Simulation summary

tetragonal CoNiSi₄ in #123 (ε_biax = +2% in the (001) plane, all other strains zero) was studied in DFT-LDA, where its calculated electronic band gap equals 0.00 eV.

orthorhombic Mo₃WS₈ in #44 (under uniaxial strain of +1% in the [100] direction) was studied in PBE+D3(BJ), where its mean atomic volume equals 17.4 Å3/atom.

Within DFT (PBEsol), In3Al5Sb8 in Cm is found to have a distance from antimony to the closest atom in its first coordination shell of 2.648 angstrom and a maximum distance from Sb to its first-shell neighbors of 2.809 angstrom.

orthorhombic GaAl₂As₃ in #63 was studied in DFT (PBE), where its mean atomic volume equals 22.9 Å3/atom.

Within MEAM (force field), delta-TiN (ε_biax = +1% in the (110) plane) is found to have a mean atomic volume of 9.7 Å3/atom. Measurements on unstrained TiN (Fm-3m) find a volume of 9.49 Å³/atom (diffraction).

AlB3N4 in Pm (+2% uniaxial strain along [100]) was studied in rev-vdW-DF2, where its maximum distance from Al to its first-shell neighbors equals 1.968 angstrom and its strain averaged over the two transverse directions equals -0.289 %.

Al5PAs4 in R3m was studied in DFT (PBE), where its mean atomic volume equals 23.0 Å3/atom.

tetragonal KLaSn₂O₆ in #123 was studied in HSE06@PBE, where its calculated electronic band gap equals 3.17 eV.